Computed values

According to HSE06 hybrid DFT, CdBe2S2Se (space group Imm2) (+1.6% uniaxial strain along [100]) has a calculated energy gap of 2.82 eV.

According to HSE06 hybrid DFT, Ti2MoZr6N3 (titanium molybdenum zirconium nitride) (space group C2/m) has a calculated energy gap of 0.00 eV.

According to r2SCAN meta-GGA, Cs2K2Na3LiTe4 (space group Fmm2) has a calculated energy gap of 2.52 eV.

At the r2SCAN meta-GGA level, Ta2GaSi (tantalum gallium silicide) (space group R3m) shows a calculated energy gap of 0.00 eV.

At the HSE06 hybrid DFT level, HfFe5 (space group Cmmm) shows a calculated energy gap of 0.00 eV.

At the MS-PBEl level, AlAsO4 (space group I-4) (+3% biaxial strain in the (001) plane) shows a calculated energy gap of 4.76 eV.

According to PBEsol+DMFT, SbVO4 (space group I4_1/amd) has a calculated energy gap of 1.01 eV.

According to r2SCAN meta-GGA, CaZr2SeO8 (space group Cmmm) has a calculated energy gap of 1.66 eV.

According to r2SCAN+D3(BJ), the Nb-Ru compound Nb2Ru (space group P-3m1) has a calculated energy gap of 0.00 eV.

At the r2SCAN0 level, AlB3Sb2As2 (space group Cm) (remark: doubtful) shows a calculated energy gap of 1.09 eV.

When unstrained SiO2 (quartz, P3121) is measured, the band gap is 9.0 eV (approximate). According to HSE06 hybrid DFT, alpha-cristobalite SiO2 (space group P41212) (+1% biaxial strain in the (001) plane) has a calculated energy gap of 7.35 eV.

According to r2SCAN0, YRhTe (yttrium rhodium telluride) (space group F-43m) (-2.4% biaxial strain in the (111) plane) has a calculated energy gap of 1.63 eV.

According to AM05, Ag2TlPBr6 (space group R-3) has a calculated energy gap of 1.90 eV.

At the HSE06 hybrid DFT level, CsLi2RhCl6 (space group R-3) shows a calculated energy gap of 3.75 eV.

At the HSE06+D3(BJ) level, ZrPtSSe3 (space group P3m1) shows a calculated energy gap of 0.62 eV.

According to HSE06 hybrid DFT, In2GaAl2P5 (indium gallium aluminum phosphide) (space group I-4m2) (+0.75% shear strain between [110] and [001]) has a calculated energy gap of 2.21 eV.

At the DD-RSH-CAM level, PbCd2SeS2 (space group Cm) shows a calculated energy gap of 2.97 eV.

At the r2SCAN meta-GGA level, KHI2 (space group C2/c) shows a calculated energy gap of 4.32 eV.

At the GGA-PBEsol level, CoCN2 (space group P6_3/mmc) (-2% biaxial strain in the (0001) plane) shows a calculated energy gap of 0.00 eV.

At the AM05 level, LiMnSb (lithium manganese antimonide) (space group P4/nmm) (remark: not the ground state) shows a calculated energy gap of 0.00 eV.

According to HSE06 hybrid DFT, CsRbThSrS4 (space group P2/m) has a calculated energy gap of 3.20 eV.

According to HSE06 hybrid DFT, In3GaAlSb5 (indium gallium aluminum antimonide) (space group R3m) (+1.5% shear strain between [0001] and [1-100]) has a calculated energy gap of 0.33 eV.

At the vdW-DF-cx level, Nb4InC2Se (space group P-6m2) shows a calculated energy gap of 0.00 eV.

Experiment gives In5AgS8 (alloy, Fd-3m) a band gap of 1.84 eV (ellipsometry). According to HISS, cubic spinel In5AgS8 (space group F-43m) has a calculated energy gap of 1.60 eV.